{"compound": "wurtzite SiGe", "space_group": "P63mc", "system": "+2.4% biaxial strain in the (0001) plane", "method": "GFN1-xTB (tight binding)", "energy relative to the unstrained cell [meV/atom]": 12.81, "mean in-plane stress, positive in tension [GPa]": 3.514}
{"compound": "AlGaP₂", "space_group": "P4̄m2", "method": "vdW-DF-C09", "electron effective mass [m_e]": 0.43}
{"compound": "beta1-Ni₃Si", "system": "+1.6% [111] uniaxial strain, lateral dimensions fixed", "method": "DFT (PBEsol)", "remark": "doubtful", "resistivity at 300 K [μΩ cm]": 39, "observed": "unstrained Ni3Si (Pm-3m): resistivity 93 μΩ cm (293 K)"}
{"compound": "AlBP₂", "space_group": "R3m", "system": "(112̄0)-plane biaxial strain: -1%", "method": "DFT (PBE)", "calculated smallest direct gap [eV]": 1.372}
{"compound": "AlB2-type B₂Y", "system": "+2% [112̄0] uniaxial strain, lateral dimensions fixed", "method": "r2SCAN meta-GGA", "resistivity at 300 K [μΩ cm]": 16, "observed": "unstrained B2Y (P6/mmm): resistivity 39 μΩ cm (300 K)"}
{"compound": "CaCu₂Si₂", "space_group": "I4/mmm", "method": "PBE+SOC", "density of states within about 0.2 eV of the Fermi level [states/eV per atom]": 0.305}
{"compound": "YSeH", "space_group": "P-6m2", "method": "MACE-MPA-0+D3(BJ) (machine-learned potential)", "volume [Å³/atom]": 16}
{"compound": "C₂NbTa", "space_group": "P3̄m1", "method": "DFT (PBEsol)", "lattice constant a [Å]": 3.111, "lattice constant c [Å]": 5.524, "density [g/cm³]": 10.68, "mean distance to the nearest neighbour [Å]": 2.259}
{"compound": "N₂SZr₂", "space_group": "P3̄m1", "system": "(0001)-plane biaxial strain: +2%", "method": "DFT (PBEsol)", "volume [Å³/atom]": 15, "observed": "unstrained N2SZr2 (P-3m1): volume 14.43 Å³/atom (diffraction)"}
{"compound": "SSeZn₂", "space_group": "P4̄m2", "method": "DFT (PBE)", "volume [Å³/atom]": 22}
{"compound": "PSnSr", "space_group": "P4/nmm", "method": "DFT (PBEsol)", "calculated band gap [eV]": 0.0, "observed": "band gap 0 eV (a metal, no gap)"}
{"compound": "α-B₂Mo", "space_group": "P6/mmm", "method": "r2SCAN meta-GGA", "volume [Å³/atom]": 9, "observed": "volume 8.27 Å³/atom (diffraction)"}